crystal & symmetry & case & functional & remark & result & measured \\
\hline
rhombohedral GaInPSb & R3m & (112̄0) slab, 6.4 Å film & DFT-PBE & - & E_surf 0.33 J/m² & - \\
tetragonal Co₂Ge₂Nd & I4/mmm & (101) slab, 7.3 Å film & DFT-PBEsol & not the ground state & net spin moment 0.67 μ_B/atom & - \\
TiSiO4 & C2 & - & DFT-PBE & - & formation enthalpy -2.89 eV/atom & - \\
rutile O₂W & P4₂/mnm & - & DFT-PBEsol & - & N(E) within ~0.2 eV of E_F 0.287 states/eV per atom & - \\
monoclinic Al₈Nb₃ & C2/m & - & DFT (LDA) & - & N(E) within ~0.4 eV of E_F 0.432 states/eV per atom & - \\
hexagonal Br₂PPb₂Rb & P6̄m2 & Se replacing Br (Se_{Br}), 12.5% Se & DFT (LDA) & doubtful: the moment doesn't fit the electron count, so bands are partly filled on this k-mesh & total magnetization of the cell 0.663 μB; maximum site-projected spin moment 0.137 μB & - \\
rhombohedral FePd & R3̄m & (112̄0) slab, 5.4 Å film & MEAM (force field) & - & E_surf 2.01 J/m² & - \\
orthorhombic Mo₂SeTe₃ & Pmn2₁ & free-standing 2D crystal, 2 layers & DFT-HSE06 & - & theoretical lowest direct bandgap 1.347 eV & - \\
rhombohedral N₂SiZn & R3m & - & DFT-PBEsol & - & CBM effective mass 0.22 mₑ & - \\
orthorhombic CoMn₂O₃ & Immm & (001) slab, 8.9 Å film & DFT-PBEsol & - & N(E) within ~0.2 eV of E_F 0.793 states/eV per atom; spin polarization near the Fermi level -11.69 %; maximum site-projected spin moment 3.773 μB & - \\
monoclinic GeO₄Si & P2₁ & neutral vacant O site (Va_{O}) (site 1 of 4), 24-atom cell, from the pure elements & MACE-MPA-0+D3(BJ) (machine-learned potential) & - & E_form 4.51 eV & - \\
MgZnO2 & P4/mmm & (110) surface, 6.4 Å film & DFT-HSE06 & - & electron affinity (EA) 2.89 eV & - \\
wurtzite AlN & P63mc & (10-10) surface, 13.5 Å film & HSE06@PBE & - & theoretical VBM–CBM gap 4.02 eV & bulk AlN (wurtzite, P63mc): band gap 6.2 eV (298 K) \\
SnCSi6 & Pm & - & PW91 & - & theoretical VBM–CBM gap 0.00 eV & - \\
rhombohedral AlGaN₂ & R3m & (112̄0) slab, 7.8 Å film & DFT-PBEsol & - & VBM depth below vacuum 5.67 eV & - \\
orthorhombic HfSb₂SrTe₂ & Pmm2 & under -0.75% of biaxial strain in the (100) plane (on the ordered crystal's own axes) & DFT-r2SCAN & - & theoretical highest occupied to lowest unoccupied eigenvalue gap 0.000 eV & - \\
orthorhombic HfO₇Y₂Zr & Imma & - & DFT (LDA) & doubtful: it includes the strain energy of another functional's geometry & alloy formation enthalpy from the Fd3̄m parent compounds Y₂Hf₂O₇ and Y₂Zr₂O₇ 0.253 meV/atom & - \\
1T-HfSe₂ & - & - & PBE+D3(BJ) & - & cell volume per atom 24.2 Å3/atom & - \\
monoclinic Ge₂SSe & P2₁/m & free-standing 2D crystal, 1 layer & DFT-PBEsol & doubtful: it includes the strain energy of another functional's geometry & formation enthalpy -0.16 eV/atom & - \\
tetragonal Si₂W & - & In replacing Si (In_{Si}), 1 in 18 & DFT-PBE & - & substitution energy E_sub 2.45 eV & - \\
trigonal Ge₃Sn & P3m1 & Sb replacing Ge (Sb_{Ge}) (next to 4 Ge), 1 in 27 & DFT-PBEsol & doubtful & N(E) within ~0.4 eV of E_F 0.168 states/eV per atom & - \\
Ga2TeSe & P3m1 & sheet, 1 layer & DFT-r2SCAN & doubtful & VBM depth below vacuum 5.71 eV & - \\
rock salt NZr & - & (001) slab, 9.1 Å film & DFT-r2SCAN & - & E_surf 1.62 J/m² & - \\
cubic diamond (C) & - & (111) slab, 10.3 Å film, hydrogen-capped & optB88-vdW & doubtful & theoretical VBM–CBM gap 4.65 eV & bulk C (diamond, Fd-3m): band gap 5.47 eV \\
orthorhombic CHfN₂Ti₂ & Imm2 & - & DFT-PBEsol & - & N(E) within ~0.2 eV of E_F 0.360 states/eV per atom & - \\
tetragonal GeMoSi & I4mm & (110) slab, 9.3 Å film & DFT-PBE & - & N(E) within ~0.2 eV of E_F 0.585 states/eV per atom & - \\
β-N₄Si₃ & P6₃/m & (0001) slab, 7.3 Å film & r²SCAN+D3(BJ) & - & electron affinity (EA) 3.70 eV & N4Si3 (amorphous): electron affinity 2.1 eV \\
orthorhombic AlGa₂P₄Sc & I2₁2₁2₁ & - & PET-MAD-S 1.6 (machine-learned potential) & - & formation enthalpy -0.69 eV/atom & - \\
monoclinic Ag₂AlAs₂GaI₂ & C2 & (100) slab, 12.3 Å film & PBEsol+D3 & doubtful: it includes the strain energy of another functional's geometry & E_surf 0.59 J/m² & - \\
trigonal As₂Ge₂Te₅ & P3̄m1 & - & DFT-HSE06 & - & theoretical maximum gap around the Fermi energy 0.519 eV; theoretical highest occupied to lowest unoccupied eigenvalue gap 0.519 eV & - \\
Pb2TiRuO6 & I4/m & F substituting for O (site 1 of 2), 8.33% F & DFT-PBEsol & - & N(E) within ~0.4 eV of E_F 0.343 states/eV per atom; spin polarization near the Fermi level -43.22 %; total magnetization of the cell 2.949 μB & - \\
tetragonal AlGa₂N₄Sc & P4̄2m & C replacing N (C_{N}), 25% C & PBE0 & - & theoretical highest occupied to lowest unoccupied eigenvalue gap 2.379 eV; total magnetization of the cell 1 μB; maximum site-projected spin moment 0.380 μB & - \\